Computed values

Q: What does r2SCAN+rVV10 give for cubic TiCoPtAl in F4̄3m?
A: The total magnetic moment per atom is 0.50 Bohr magnetons per atom.

Q: What does LDA give for monoclinic MnRuBr₆ in C2/m (-2.4% biaxial strain parallel to (010), zero out-of-plane strain)?
A: The total magnetic moment per atom is 0.71 Bohr magnetons per atom.

Task: estimate the AK13 result for SrCaFeN2 in C2/m (-0.75% uniaxial strain along [100]).
Answer: total magnetic moment per atom 0.00 Bohr magnetons per atom

Q: What does r2SCAN+rVV10 give for rhombohedral Ca₂MnCl₆ in R3̄?
A: The total magnetic moment per atom is 0.56 Bohr magnetons per atom.

Task: estimate the SCAN result for cubic BaSrCaFeO₆ in F4̄3m.
Answer: total magnetic moment per atom 0.40 Bohr magnetons per atom

Measurements on CoPt (P4/mmm) find a net moment of 1.2 μB/atom.
Task: estimate the PBEsol+SOC result for L10 CoPt (moments aligned in the same direction).
Answer: total magnetic moment per atom 1.08 Bohr magnetons per atom

Q: What does PBEsol give for tetragonal Sr₃V₂Se₇ in I4/mmm?
A: The total magnetic moment per atom is 0.19 Bohr magnetons per atom.

Q: What does PBEsol+SOC give for tetragonal Mn₂FeAl₃ in P4/mmm?
A: The total magnetic moment per atom is 0.00 Bohr magnetons per atom.

Task: estimate the r2SCAN result for trigonal WCrSi₄C₆ in P3m1.
Answer: total magnetic moment per atom 0.17 Bohr magnetons per atom

Task: estimate the PBEsol+SOC result for trigonal PbFe₂Cl₆ in P3̄1m.
Answer: total magnetic moment per atom 0.89 Bohr magnetons per atom

Q: What does HLE17 give for triclinic MgCdCoAs₂O₈ in P1?
A: The total magnetic moment per atom is 0.23 Bohr magnetons per atom.

Q: What does MGGAC give for monoclinic BiCrCl₆ in C2?
A: The total magnetic moment per atom is 0.38 Bohr magnetons per atom.

Q: What does LDA+U give for HoFe3B2 in P6/mmm (remark: doubtful: the cell isn't fully relaxed)?
A: The total magnetic moment per atom is 0.93 Bohr magnetons per atom.

Q: What does HSE06 give for BaFeSbO6 in P312 (spins alternating (10-11) planes)?
A: The total magnetic moment per atom is 0.00 Bohr magnetons per atom.

Q: What does HSE06 give for NpCuPO in P4/nmm (+2.4% uniaxial strain along [001], other dimensions held)?
A: The total magnetic moment per atom is 0.75 Bohr magnetons per atom.

Q: What does HSE06 give for orthorhombic Mn₁₃Fe₃ in Amm2 (+2.4% biaxial strain parallel to (100), zero out-of-plane strain)?
A: The total magnetic moment per atom is 3.45 Bohr magnetons per atom.

Q: What does rMS-RPBEl give for monoclinic Ba₂VO₃ in C2/m?
A: The total magnetic moment per atom is 0.00 Bohr magnetons per atom.

Q: What does r2SCAN give for Co7In in Fm-3m (at 2.5 GPa)?
A: The total magnetic moment per atom is 1.46 Bohr magnetons per atom.

Q: What does HSE06 give for rhombohedral NiZrO₃ in R3̄?
A: The total magnetic moment per atom is 0.00 Bohr magnetons per atom.

Task: estimate the HSE06 result for Mg3ZnV2O8 in R-3m.
Answer: total magnetic moment per atom 0.14 Bohr magnetons per atom

Q: What does BEEF-vdW give for orthorhombic Cs₃RbIr₂Cl₂Br₁₀ in Pmm2 (at 4 GPa) (remark: doubtful: the smearing may have much effect on the result)?
A: The total magnetic moment per atom is 0.11 Bohr magnetons per atom.

Task: estimate the SCAN result for trigonal RbIrAsO₆ in P312.
Answer: total magnetic moment per atom 0.30 Bohr magnetons per atom

In the lab, unstrained MnB (Cmcm) shows a saturation moment per atom of 0.77 μB (10 K, vibrating-sample magnetometry).
Q: What does PBEsol give for orthorhombic MnB (manganese monoboride) in Cmcm (+1% (001) biaxial strain)?
A: The total magnetic moment per atom is 0.84 Bohr magnetons per atom.

Q: What does PBEsol+SOC give for Eu2O2Se in P-3m1 (on the lattice of Eu2O2S)?
A: The total magnetic moment per atom is 2.39 Bohr magnetons per atom.

Q: What does PBEsol+SOC give for Mn5Si2Al in I4/mmm?
A: The total magnetic moment per atom is 0.65 Bohr magnetons per atom.

Q: What does rev-vdW-DF2 give for rhombohedral GeTiSe₃ in R3̄ (at 4.5 GPa)?
A: The total magnetic moment per atom is 0.00 Bohr magnetons per atom.

Task: estimate the SCAN+rVV10 result for tetragonal Co₃NiCu₂ in P4mm (+1% biaxial strain parallel to (001), zero out-of-plane strain).
Answer: total magnetic moment per atom 1.02 Bohr magnetons per atom

Q: What does v2-sregTM give for CeYNi2Bi2 in P-4m2?
A: The total magnetic moment per atom is 0.15 Bohr magnetons per atom.

Task: estimate the HSE12 result for tetragonal Mn₂Fe₅Zn in I4/mmm (remark: doubtful: it relaxed to a cell whose proportions differ from the given one's by over 8%).
Answer: total magnetic moment per atom 2.95 Bohr magnetons per atom

Task: estimate the PBEsol result for monoclinic FeNi₈Au₂ in C2/m.
Answer: total magnetic moment per atom 0.66 Bohr magnetons per atom

Task: estimate the rSCAN result for MnCo2Pb in Fm-3m (on the lattice of MnCo2Sn).
Answer: total magnetic moment per atom 1.32 Bohr magnetons per atom

Task: estimate the r2SCAN result for tetragonal CaWMnP₂ in I4̄m2 (+2% strain along the [100] axis, no transverse cell relaxation).
Answer: total magnetic moment per atom 0.61 Bohr magnetons per atom